DFT results

BiSnCuAu [P3m1, #156], +2% (11-20) biaxial strain
functional: PBE
theoretical band gap: 0.00 eV

PbSi9 [I-4, #82]
functional: WC
hole mass (harmonic mean over directions): 0.202 m_e

TaMoN2 [P-6m2]
functional: vdW-DF-cx
volume: 10.4 Å³/atom

Sn2PbSi [Pmm2], +1.5% uniaxial strain along [010]
functional: PET-OMAD-S (machine-learned potential)
energy relative to the unstrained cell: 1.107 meV/atom
uniaxial stress, positive in tension: 0.737 GPa

Y2SSe2 [P-6m2]
functional: PBEsol
mean electron mass: 0.85 m_e

In2Sc2YN5 [R3m, #160], +3% (0001) biaxial strain
functional: PBEsol
hole mass (harmonic mean over directions): 0.602 m_e

CuAu-ordered InGaP2 [P-4m2]
functional: PBEsol
energy of formation: -0.28 eV/atom

ordered GaTe0.5Se0.5 [R3m, #160], -2.4% (0001) biaxial strain
functional: r2SCAN+D3(BJ)
energy relative to the unstrained cell: 11.29 meV/atom
mean in-plane stress, positive in tension: -2.773 GPa

CuGaSSe [P-6m2]
functional: PBE+D3(BJ)
density of states within about 0.2 eV of the Fermi level: 0.173 states/eV per atom

MnMg3Cs4F12 [R-3m, #166]
functional: PBE+U
largest spin moment on one atom: 4.690 μB

Zn6S2Se3Te [P3m1, #156]
functional: MACE-MPA-0 (machine-learned potential)
remark: without LO-TO splitting
top optical phonon: 296 cm-1

NiCu2 [I4/mmm], on the lattice of PtCu2
functional: PBE
remark: doubtful
density of states within about 0.2 eV of the Fermi level: 0.664 states/eV per atom

BiInSb4Te9, sheet, +1.6% biaxial strain in its plane
functional: PBEsol
remark: doubtful
ionization energy: 5.10 eV

MoZrN2 [R-3m, #166], shear strain of +1.8% between the [11-20] and [0001] directions
functional: SevenNet-l3i5 (machine-learned potential)
energy relative to the unstrained cell: 1.057 meV/atom
shear stress: 1.643 GPa

WAsI [Pm], -1.5% biaxial strain in the (001) plane
functional: r2SCAN+D3(BJ)
density of states within about 0.4 eV of the Fermi level: 0.459 states/eV per atom
energy relative to the unstrained cell: 6.185 meV/atom
mean in-plane stress, positive in tension: -2.891 GPa

GaInCu2O4 [P-3m1, #164], -1% (10-10) biaxial strain
functional: PET-MAD-S 1.6 (machine-learned potential)
volume: 12.2 Å³/atom

Ti2CaBaO6 [P4/mmm, #123], +1.5% (001) biaxial strain
functional: PBEsol
lowest optical phonon at the zone centre (negative if imaginary): -200.8 cm⁻¹

MnB2ZrO6 [R-3, #148]
functional: PBE
net moment: 0.50 μB/atom

CdCl2 [R-3m, #166], -1% (0001) biaxial strain
functional: HSE06@PBE
theoretical band gap: 4.78 eV
experiment: unstrained CdCl2 (R-3m): band gap 6.4 eV (single crystal, near-normal-incidence reflectance)

BiSrO2I [Cmcm, #63]
functional: PBEsol
theoretical smallest direct gap: 3.234 eV

BN [P-6m2], +3% biaxial strain in the (0001) plane, other dimensions held
functional: GW (G0W0 from PBE)
theoretical smallest direct gap: 5.590 eV
experiment: BN (hexagonal (h-BN), P63/mmc): smallest direct gap 6.45 eV (film, doped, 300 K, photocurrent excitation spectroscopy)

GaN, +0.75% (0001) biaxial strain
functional: r2SCAN
energy relative to the unstrained cell: 1.813 meV/atom
mean in-plane stress, positive in tension: 3.400 GPa

HgCl [I41/amd, #141]
functional: PBE
remark: doubtful: it relaxed to a cell whose proportions differ from the given one's by over 8%
volume: 30.9 Å³/atom
experiment: HgCl (I4/mmm): volume 27.35 Å³/atom (diffraction)

ordered Cd0.25Hg0.75S [P3m1, #156]
functional: PET-MAD-S 1.6 (machine-learned potential)
remark: without LO-TO splitting
top optical phonon: 286 cm-1

Fe2S3O12 [R-3]
functional: PBEsol
lattice constant a: 8.281 Å
lattice constant c: 22.39 Å
density: 2.996 g/cm³
mean distance to the nearest neighbour: 1.538 Å
shortest distance from O to its first shell of neighbours: 1.475 Å
longest distance from O to its first shell of neighbours: 1.482 Å
experiment: a = 8.14, c = 21.99 Å (mikasaite), density 3.097 g/cm³

Na2SO [P31m, #157], -1% (0001) biaxial strain
functional: PBE
energy relative to the unstrained cell: 0.890 meV/atom
mean in-plane stress, positive in tension: -0.684 GPa

AgV2O4 [I41/amd, #141], non-spin-polarized
functional: r2SCAN
remark: doubtful: it includes the strain energy of another functional's geometry
energy relative to the ferromagnetic start: 556.9 meV per V atom

ZnO [F-43m, #216], shear strain of +3.6% between the [001] and [110] directions
functional: PBEsol
remark: without LO-TO splitting
top optical phonon: 388 cm-1
experiment: unstrained ZnO (P63mc): highest zone-centre phonon 551.7 cm⁻¹ (single crystal, 10 K, inelastic neutron scattering)

SiC [P3m1, #156]
functional: PBE
remark: doubtful: it includes the strain energy of another functional's geometry
energy relative to the P63mc structure: 0.92 meV/atom

2H-InCuO2, -2.4% (0001) biaxial strain
functional: LDA
theoretical band gap: 0.52 eV

VBGe2 [P3m1, #156]
functional: PBEsol
remark: without LO-TO splitting
top optical phonon: 483 cm-1

PbCl2-type BaI2, +1.5% (001) biaxial strain
functional: PBE+D3(BJ)
theoretical band gap: 3.55 eV